Computed values

PBEsol run on antiperovskite Sc3SnC finished: bulk modulus = 109 GPa
PBEsol run on tetragonal BeGa2S4 (I-4, #82) finished: bulk modulus = 57 GPa
r2SCAN run on BaAl2Si2 (I4/mmm) finished: bulk modulus = 50 GPa
r2SCAN run on trigonal CaFe2O6 (P-31m, #162) finished: bulk modulus = 123 GPa
r2SCAN run on rhombohedral Cs10Mo6N15 (R-3c, #167) finished: bulk modulus = 45 GPa
r2SCAN+rVV10 run on alpha-copper(II) hypophosphite finished: bulk modulus = 23 GPa
r2SCAN run on orthorhombic Sr3CuAu2 (Pnma, #62) finished: bulk modulus = 37 GPa
r2SCAN run on V5SiC2 (Cmcm) finished: bulk modulus = 231 GPa
PBEsol run on hexagonal Y2Ge (P-62m, #189) finished: bulk modulus = 67 GPa
r2SCAN run on orthorhombic Ti3SiN (Cmcm, #63) finished: bulk modulus = 189 GPa
r2SCAN run on tetragonal Zn2TeS (I-42d, #122) finished: bulk modulus = 62 GPa
r2SCAN+U run on CaMnSi2O6 (C2/c) finished: bulk modulus = 107 GPa [observed: bulk modulus 97.3 GPa (single crystal, high-pressure single-crystal X-ray diffraction)]
r2SCAN run on orthorhombic AgMg2GaS4 (Pmn21, #31) finished: bulk modulus = 63 GPa
r2SCAN+rVV10 run on rhombohedral Ba2PtGa (R3m, #160) finished: bulk modulus = 16 GPa
r2SCAN run on FeSiB (C2/m) finished: bulk modulus = 213 GPa
r2SCAN+rVV10 run on BaGeO3 (P212121) finished: bulk modulus = 59 GPa
r2SCAN+rVV10 run on monoclinic Sr2Pd6Sb (C2/m, #12) finished: bulk modulus = 103 GPa
r2SCAN+rVV10 run on trigonal Mg4CdSe5 (P3m1, #156) finished: bulk modulus = 51 GPa
r2SCAN run on CdPtRh2O6 (Cmmm) finished: bulk modulus = 213 GPa
r2SCAN run on Ag2ZnSiS4 (Pc) finished: bulk modulus = 67 GPa
r2SCAN run on tetragonal Mo3Ge (P42/nbc, #133) finished: bulk modulus = 242 GPa
r2SCAN run on monoclinic YScSi2O7 (C2, #5) finished: bulk modulus = 155 GPa
r2SCAN+rVV10 run on rhombohedral Mn3WO6 (R-3, #148) finished: bulk modulus = 142 GPa
r2SCAN run on monoclinic Mn5Ga6 (C2/m, #12) finished: bulk modulus = 82 GPa
r2SCAN run on cubic Zr2TcCu (Fm-3m, #225) finished: bulk modulus = 153 GPa
r2SCAN+rVV10 run on tetragonal ScAl2Ge (P4/mmm, #123) finished: bulk modulus = 89 GPa
r2SCAN+rVV10 run on tetragonal Ti3Re2Ag (P4/mmm, #123) finished: bulk modulus = 178 GPa
r2SCAN+U run on PbMg4Fe3P16O48 (P-1) finished: bulk modulus = 63 GPa
LDA run on monoclinic Ta2Te3 (C2/m, #12) finished: bulk modulus = 47 GPa
r2SCAN run on LiCu2SbS4 (I-42m) finished: bulk modulus = 57 GPa
r2SCAN run on Rb24Pb7RuF48 (P-1) finished: bulk modulus = 24 GPa
r2SCAN+rVV10 run on cubic Na2TlSb (Fm-3m, #225) finished: bulk modulus = 29 GPa